DFT results

- orthorhombic ZnCaSe<sub>2</sub> [Cmmm]: WC formation enthalpy -1.14 eV per atom
- hexagonal NbB<sub>2</sub> (niobium diboride) [P6<sub>3</sub>/mmc]: r2SCAN meta-GGA formation enthalpy -0.69 eV per atom; vs measured: NbB2 (P6/mmm): formation enthalpy = -181 kJ/mol (298 K, direct synthesis calorimetry)
- monoclinic AgCo<sub>4</sub>NbTi<sub>2</sub> [P2/m]: GGA-PBEsol formation enthalpy -0.20 eV per atom
- rhombohedral NiB<sub>4</sub> [R-3m]: r2SCAN meta-GGA formation enthalpy -0.03 eV per atom
- Ta2WMoO11 [R3m], sheet, 1 layer: optB88-vdW formation enthalpy -2.61 eV per atom
- rhombohedral ordered In<sub>0.2</sub>Ga<sub>0.8</sub>P [R3m]: r2SCAN+D3(BJ)-ATM (remark: doubtful: it includes the strain energy of another functional's geometry) formation enthalpy -0.46 eV per atom
- monoclinic ordered MgAl<sub>0.5</sub>In<sub>1.5</sub>Te<sub>4</sub> [C2]: GGA-PBEsol formation enthalpy -0.44 eV per atom
- hexagonal Mo<sub>3</sub>TaSe<sub>8</sub> [P-6m2]: DFT-LDA (remark: doubtful: it includes the strain energy of another functional's geometry) formation enthalpy -0.73 eV per atom
- tetragonal BiSn<sub>4</sub>Te<sub>5</sub> [I4/m]: PET-MAD-S 1.6 (machine-learned potential) formation enthalpy -0.25 eV per atom
- tetragonal PdCa<sub>2</sub>H<sub>4</sub> [I4/mmm]: GGA-PBEsol formation enthalpy -0.60 eV per atom
- MoRhZr6 [I4/mmm]: WC (remark: doubtful: it includes the strain energy of another functional's geometry) formation enthalpy -0.21 eV per atom
- orthorhombic Zn<sub>2</sub>PdAg<sub>3</sub>Mg<sub>2</sub> [Fmmm]: r2SCAN meta-GGA formation enthalpy -0.24 eV per atom
- cubic Cu<sub>2</sub>P [Fm-3m]: DFT-LDA (remark: doubtful: it includes the strain energy of another functional's geometry) formation enthalpy -0.10 eV per atom
- KRbSn2SO2 [C2/m]: SCAN (remark: doubtful: it includes the strain energy of another functional's geometry) formation enthalpy -1.33 eV per atom
- trigonal Cu<sub>7</sub>Pd<sub>2</sub> [P-31m]: r2SCAN meta-GGA formation enthalpy -0.05 eV per atom
- rhombohedral BiScO<sub>3</sub> (bismuth scandate) [R3c]: DFT-LDA (remark: doubtful: it includes the strain energy of another functional's geometry) formation enthalpy -2.58 eV per atom
- orthorhombic SrSbO<sub>2</sub>Cl [Cmcm]: vdW-DF2 (remark: doubtful: it includes the strain energy of another functional's geometry) formation enthalpy -2.36 eV per atom
- rock-salt tin arsenide: WC (remark: doubtful: it includes the strain energy of another functional's geometry) formation enthalpy -0.10 eV per atom
- orthorhombic ScGeSe<sub>3</sub> [Cmc2<sub>1</sub>]: r2SCAN+rVV10 formation enthalpy -1.04 eV per atom
- monoclinic ordered WSe<sub>1.5</sub>Te<sub>0.5</sub> [Pm], 2D slab, 1 layer: SevenNet-l3i5 (machine-learned potential) (remark: doubtful: it includes the strain energy of another functional's geometry) formation enthalpy -0.40 eV per atom
- orthorhombic SnGa<sub>2</sub>AuSr [Imm2]: AM05 (remark: doubtful: it includes the strain energy of another functional's geometry) formation enthalpy -0.52 eV per atom
- La4GeP2 [Cmcm]: r2SCAN+SOC (remark: doubtful: it includes the strain energy of another functional's geometry) formation enthalpy -1.34 eV per atom
- IrBiSe [P213]: r2SCAN meta-GGA formation enthalpy -0.33 eV per atom
- tetragonal ordered Ga<sub>2</sub>Si<sub>0.5</sub>Ge<sub>0.5</sub>Te [I-4]: GGA-PBEsol formation enthalpy -0.13 eV per atom